DFT results

formula & space group & case & theory & remark & result & measured \\
\hline
La$_5$RuTe$_4$ & I4/m, tetragonal & (001) slab, 9.6 Å film & DFT-PBEsol & - & average DOS within approximately ±0.2 eV of the Fermi level 0.909 states/eV per atom & - \\
BaCaLa & P4/nmm & (100) surface, 5.9 Å film & DFT-HSE06 & doubtful & average DOS within approximately ±0.2 eV of the Fermi level 1.218 states/eV per atom & - \\
AgInZn & P3m1, trigonal & neutral silver vacancy, 27-atom cell, from the pure elements & GAM & doubtful: it includes the strain energy of another functional's geometry & ΔE$_f$ 1.09 eV & - \\
Ge3Sb2Se3Te3 & Cm & - & r2SCAN+rVV10 & - & unit-cell parameter a 7.048 Å; b-axis lattice constant 4.069 Å; c-axis lattice parameter 20.90 Å & - \\
Ag$_2$V$_3$ & I4/mmm, tetragonal & (110) slab, 4.2 Å film & HISS & - & calculated E$_g$ 0.00 eV & - \\
Au$_2$Ga$_2$In & P6$_3$/mmc, hexagonal & - & DFT-PBEsol & - & average DOS within approximately ±0.4 eV of the Fermi level 0.320 states/eV per atom & - \\
layered perovskite O$_4$Sr$_2$V & - & (100) slab, 9.4 Å film & r2SCAN+rVV10 & - & total magnetic moment per atom 0.14 μB per atom & - \\
MoSi$_2$ (moly disilicide) & Pnma, orthorhombic & (001) slab, 4.2 Å film & r2SCAN+SOC & - & average DOS within approximately ±0.2 eV of the Fermi level 0.327 states/eV per atom & - \\
Ge$_6$Mo$_2$W & Immm, orthorhombic & - & HSEsol & - & average DOS within approximately ±0.2 eV of the Fermi level 0.091 states/eV per atom & - \\
TaMn2Si & Fm-3m & (110) surface, 4.1 Å film & DFT-PBEsol & - & mean nearest-neighbour distance 2.439 Å; slab thickness between the outermost nuclei 2.301 Å; shortest interatomic distance 2.437 Å & - \\
S$_5$V$_3$ & P$\bar{1}$, triclinic & tungsten replacing vanadium (site 2 of 4), 1 in 12 & DFT-r2SCAN & doubtful: it includes the strain energy of another functional's geometry & ΔE$_{sub}$ 1.21 eV & - \\
Cu$_3$Hg$_4$Pt & Pmmm, orthorhombic & - & DFT-HSE06 & doubtful: it includes the strain energy of another functional's geometry & ΔH$_f$ 0.01 eV/atom & - \\
AgBrCl$_3$Cs$_2$Li & Pmm2, orthorhombic & - & DFT-PBEsol & - & strong-absorption onset (α = 10 μm⁻¹) 4.157 eV; R(589 nm) 9.738 %; refractive index at 589 nm 1.907; Im(ñ) at 589 nm 0.000; refractive index at 193 nm 2.392; Im(ñ) at 193 nm 0.616 & - \\
Co5CuAl6 & Cmmm & (010) surface, 12.1 Å film & DFT-r2SCAN & doubtful & WF 4.73 eV & - \\
AuCu3-type UPb3 & Pm-3m & - & DFT-HSE06 & not the ground state; doubtful: it includes the strain energy of another functional's geometry & ΔH$_f$ -0.24 eV/atom & formation enthalpy = -80.01 kJ/mol (298 K, direct reaction) \\
InPtRhSc & I$\bar{4}$m2, tetragonal & (100) slab, 6.4 Å film & DFT-HSE06 & - & calculated E$_g$ 0.00 eV & - \\